Computed values

Compound; Space group; System; Functional; Remark; Result; experiment
hexagonal Na3Sb; P63/mmc; -; LDA; -; mean atomic volume 27.2 Å^3/atom; volume = 29.48 Å³/atom (diffraction)
HfV4W; F-43m, #216; -; HSE06; -; mean atomic volume 14.8 Å^3/atom; -
GaAl3AsSb3; P3m1, #156; uniaxial [0001] strain of -1.2%; PBEsol; without LO-TO splitting; highest Γ-point phonon frequency 353 1/cm; -
Ti2AlAg; P4/mmm; -; PBEsol; -; min. optical phonon freq. at Γ (imag. as negative) 159.7 1/cm; -